Calculated properties

Task: estimate the PET-MAD-S 1.6 (machine-learned potential) result for AgI3 (R-3m).
Answer: average volume per atom 40.0 Å³ per atom

Q: What does MACE-MPA-0 (machine-learned potential) give for hexagonal MoH (P6$_{3}$/mmc)?
A: The average volume per atom is 8.7 Å³ per atom.

Q: What does r2SCAN give for SiC (Pnnm)?
A: The average volume per atom is 10.9 Å³ per atom.
In the lab, SiC (R3m) shows a volume of 10.33 Å³/atom (diffraction).

Q: What does PET-OMat-S (machine-learned potential) give for AcZn2PAs3N (Cm)?
A: The average volume per atom is 21.6 Å³ per atom.

Q: What does PBEsol give for tetragonal CuRuTi$_{4}$ (P4/mmm)?
A: The average volume per atom is 14.9 Å³ per atom.

Q: What does r2SCAN give for rhombohedral CoRu$_{4}$Mo (R3) ((0001) plane strained biaxially by +1.6%)?
A: The average volume per atom is 13.6 Å³ per atom.

Q: What does LDA give for Sn3C2Ge (Cm)?
A: The average volume per atom is 18.5 Å³ per atom.

Task: estimate the r2SCAN result for rhombohedral Zn$_{3}$Be$_{2}$Se$_{3}$Te$_{2}$ (R3m).
Answer: average volume per atom 22.7 Å³ per atom

Task: estimate the rigid-ion Morse (force field) result for scheelite-type zirconium germanate ((001) plane strained biaxially by +4.5%).
Answer: average volume per atom 11.2 Å³ per atom
Experimentally, unstrained ZrGeO4 (I41/a) has a volume of 10.41 Å³/atom (diffraction).

Q: What does r²SCAN+rVV10 give for orthorhombic CrMo$_{2}$W (Imm2)?
A: The average volume per atom is 14.6 Å³ per atom.

Q: What does r2SCAN give for IrAgCu2 (P2/m)?
A: The average volume per atom is 13.7 Å³ per atom.

Task: estimate the LDA result for cubic ordered Mg$_{0.75}$Zn$_{0.25}$O (Pm$\bar{3}$m) ((001) plane strained biaxially by +2%).
Answer: average volume per atom 9.5 Å³ per atom

Q: What does PBEsol give for rhombohedral Rh$_{3}$Sc$_{2}$Mg$_{2}$ (R$\bar{3}$m)?
A: The average volume per atom is 17.5 Å³ per atom.

Q: What does BLYP give for PtCu2Ga (P4/mmm)?
A: The average volume per atom is 14.5 Å³ per atom.

Q: What does PET-OMat-S (machine-learned potential) give for chalcopyrite AgInSe2 (I-42d) (+1% biaxial strain in the (110) plane)?
A: The average volume per atom is 29.3 Å³ per atom.
Experimentally, unstrained AgInSe2 (I-42d) has a volume of 27.00 Å³/atom (diffraction).

Q: What does MACE-MPA-0 (machine-learned potential) give for rhombohedral MnNb$_{3}$Ta$_{2}$ (R$\bar{3}$m)?
A: The average volume per atom is 17.4 Å³ per atom.

Q: What does BEEF-vdW give for rhombohedral GaB$_{3}$N$_{3}$As (R3m)?
A: The average volume per atom is 9.4 Å³ per atom.

Q: What does HSE06 give for La3YLu2Se3S3 (Cm)?
A: The average volume per atom is 23.9 Å³ per atom.

Task: estimate the HSE06 result for velikite (SnHgCu$_{2}$S$_{4}$) (-2.4% uniaxial deformation along [100]).
Answer: average volume per atom 21.5 Å³ per atom

Task: estimate the GAM result for ScCuO2 (P-421m).
Answer: average volume per atom 11.6 Å³ per atom
In the lab, ScCuO2 (P63/mmc) shows a volume of 12.77 Å³/atom (100 K, diffraction).

Q: What does HSE06 give for tetragonal ZnNi$_{2}$Sc$_{3}$ (P4/mmm)?
A: The average volume per atom is 16.7 Å³ per atom.

Q: What does r2SCAN give for orthorhombic CsH$_{2}$I (Pmmn)?
A: The average volume per atom is 31.7 Å³ per atom.

Task: estimate the vdW-DF3-opt2 result for monoclinic AsSCl (P2$_{1}$/m).
Answer: average volume per atom 23.0 Å³ per atom

Q: What does GFN1-xTB (tight binding) give for rhombohedral ordered AlP$_{0.875}$As$_{0.125}$ (R3m)?
A: The average volume per atom is 21.5 Å³ per atom.